Computed values

- (0001)-oriented CoPt₂Al₄ surface (#166), 13.5 Å thick: r2SCAN+SOC specific surface energy 1.51 J m⁻²
- ZnGa₄As₄S (#160): GGA-PBEsol elastic stiffness coefficient c13 34.11 GPa, elastic stiffness coefficient c33 141.5 GPa, elastic stiffness coefficient c44 35.98 GPa, polycrystalline Poisson's ratio ν (Hill average) 0.253, aggregate compressional wave velocity VP 4.958 km s⁻¹, polycrystalline shear wave velocity 2.851 km s⁻¹
- YSc₅N₆ (#10): PET-MAD-S 1.6 (machine-learned potential) formation energy per atom -2.15 eV/atom
- BaMo₆Te₆ (#174), Sb_Mo center (site 1 of 2), 1 in every 12 substituted: LDA (remark: doubtful: the moment doesn't fit the electron count, so bands are partly filled on this k-mesh) total spin moment ms of the cell 0.517 μ_B, maximum atom-resolved spin moment 0.066 μ_B
- (100)-oriented Au₄Cu₅Zn surface (#12), 13.4 Å thick: GGA-PBEsol (remark: doubtful) DOS within ~0.2 eV of EF 0.300 states/eV per atom
- (112̄0)-oriented Au₂Sb surface (#194), 4.2 Å thick: r²SCAN (remark: doubtful) electron work function 4.79 eV
- Hf₂CrRh (#123), V_Hf⁰ center, simulation box of 32 atoms: r²SCAN DOS within ~0.4 eV of EF 0.589 states/eV per atom, spin polarization near the Fermi level -51.12 %, total spin moment ms of the cell 11.87 μ_B, maximum atom-resolved spin moment 2.433 μ_B
- Ni₂In₃ (#164), Li_Ni center, 1 in every 12 substituted: r²SCAN lattice parameter along the a axis 4.386 angstrom, unit-cell edge length c 5.330 angstrom, mean distance between the dopant and its 11 nearest neighbours 2.783 angstrom, ΔV_atom/V_atom 0.938 %
- chalcopyrite CuAlSe₂: LDA calculated widest DOS gap near the Fermi level EF 1.113 eV, calculated highest occupied to lowest unoccupied eigenvalue gap 1.113 eV [experiment: band gap 2.6 eV]
- LaNiSiN (#129), V_Ni⁰ center, 32-atom supercell, elemental reference states: GGA-PBEsol formation enthalpy 2.22 eV
- (001)-oriented SnGe surface (#51), 12.3 Å thick hydrogen-passivated film: LDA surface energy referenced to the bulk and molecular H₂ 0.520 J m⁻²
- In2NAs (P1), neutral F interstitial, 24-atom cell: r²SCAN maximum atomic displacement in the host lattice 0.134 angstrom
- La₃Ni₃Ge₂ (#63): LDA (remark: doubtful: it includes the strain energy of another functional's geometry) formation energy per atom -0.54 eV/atom
- SrSiH₆ (#166): HSE06+BSE Eb^exc of the direct-exciton ground state 0.443 eV, index of refraction at 589 nm (excitons included) 2.209
- Sn2Ge5 (P1), neutral Sn vacancy (site 2 of 4), 28-atom cell, Sn-rich: HSE (remark: doubtful: it includes the strain energy of another functional's geometry) formation enthalpy 2.90 eV
- YScN₂ (#12), Y_Sc⁰ center (site 2 of 2), simulation box of 32 atoms: HSE calculated widest DOS gap near the Fermi level EF 1.016 eV, calculated highest occupied to lowest unoccupied eigenvalue gap 1.016 eV
- SrPd₄Ag (#216), Cd_Ag center, 25% Cd doping: GGA-PBEsol DOS within ~0.4 eV of EF 0.617 states/eV per atom
- Sb4Te2S (R-3m), neutral Sb-on-Te antisite, 28-atom cell, from the pure elements: PET-MAD-S 1.6+D3(BJ) (machine-learned potential) formation enthalpy 0.29 eV
- GaB₄As₃PSb (#1): HSE harmonic average of the effective mass of holes over crystal directions 0.233 m_e, ΔH_mix relative to GaB₄P₄Sb (I4̄) and GaB₄As₄Sb (I4̄) 1.670 meV/atom
- (112̄0)-oriented Sc₃Zn₂Ga surface (#164), 9.3 Å thick: r²SCAN average distance from each atom to its closest neighbor 2.839 angstrom, extent of the slab's atomic coordinates along the surface normal 7.189 angstrom, shortest interatomic distance d_min 2.816 angstrom
- Y3Cu2Al (P4/mmm): GGA-PBEsol DOS within ~0.4 eV of EF 0.747 states/eV per atom
- InN (#139), V_In⁰ center, -2.4% biaxial strain in the (001) plane, 32-atom supercell: LAK DOS within ~0.4 eV of EF 0.418 states/eV per atom
- MgZnVO₄ (#74): MACE-MPA-0 (machine-learned potential) GH 57.43 GPa, Young's modulus E in the Hill approximation 153.3 GPa, frequency of the highest optical mode at Γ in the computed cell 717.4 cm-1, polycrystalline Poisson's ratio ν (Hill average) 0.335, aggregate compressional wave velocity VP 7.226 km s⁻¹, polycrystalline shear wave velocity 3.602 km s⁻¹
- (010)-oriented TbTaO₄ surface (#15), 5.5 Å thick: HSE net magnetic moment μ 1.00 Bohr magnetons per atom
- (112̄0)-oriented Ga₃B₂NP₄ surface (#160), 6.9 Å thick: GGA-PBEsol VBM depth below vacuum 5.28 eV
- SnGeSeTe (R3m), (11-20) surface, 6.3 Å film: LAK VBM depth below vacuum 4.82 eV
- Ra₂AuO₃ (#71): BEEF-vdW (remark: doubtful: it includes the strain energy of another functional's geometry) formation energy per atom -1.80 eV/atom
- Nb4SnC2S (P-6m2), (11-20) surface, 4.9 Å film: HSE calculated VBM–CBM gap 0.00 eV
- (100)-oriented SrAg₂Al₂ surface (#139), 4.3 Å thick: SCAN+rVV10 (remark: doubtful) DOS within ~0.2 eV of EF 0.705 states/eV per atom
- Co2NiCu2 (I4mm), (110) surface, 5.2 Å film: HSE (remark: doubtful: the cells may be in different spin or electronic states, so their differences needn't come from the stated change) net magnetic moment μ 0.94 Bohr magnetons per atom
- TiIr (#63): r²SCAN volume per atom 14.9 Å^3/atom [experiment: TiIr (P4/mmm): volume 15.21 Å³/atom (diffraction)]
- KHI2 (I4/mcm): r²SCAN calculated lowest direct band-gap energy E_dir 4.316 eV